When ordered LiBr0.75Cl0.25 (space group Pm-3m) is calculated with DFT (PBE), the theoretical density is 3.143 g/cm³, the mean NN distance is 2.715 angstrom, the a is 5.429 angstrom, the mean bond length at the Cl site for 6-fold coordination is 2.715 angstrom and the mean bond length at the Br site for 6-fold coordination is 2.715 angstrom.
When Pd4Ni2Ge3 (space group Amm2) is calculated with PET-OMat-S (machine-learned potential), the ΔE_f is -0.45 eV atom⁻¹.
We ran RPBE on P substituting for N (site 1 of 6) in GaAl2N3 (space group Cm) (1 in 18) and found that its theoretical maximum gap around the Fermi energy is 2.390 eV and its theoretical E_gap (HOMO-LUMO) is 2.390 eV. Measurements on GaAl2N3 (alloy, P63mc) find a band gap of 4.87 eV (film, optical transmittance and reflectance).
When a neutral interstitial H atom (H_i) in trigonal tellurium (space group P3_121) (27-atom cell) is calculated with PBE+D3(BJ), the largest atomic shift in the host crystal is 0.444 angstrom.
We ran DFT (PBEsol) on the (111) surface of L12 MnZn3 (space group Pm-3m) (6.6 Å film) (remark: not the ground state; doubtful) and found that its degree of spin polarisation around E_F is -29.99 %.
When the Hf2ZrC3(001) surface (space group Immm) (14.7 Å film) is calculated with DFT (PBEsol), the average DOS within approximately ±0.2 eV of the Fermi level is 0.300 states/eV per atom.
When the ordered Hf0.5Zr0.5N(001) surface (space group Pmmn) (11.0 Å film) is calculated with DFT (PBE), the average DOS within approximately ±0.2 eV of the Fermi level is 0.358 states/eV per atom.
When the AuScO2(10-10) surface (space group P6_3/mmc) (5.6 Å film) is calculated with DFT (PBEsol), the electron affinity (EA) is 3.00 eV.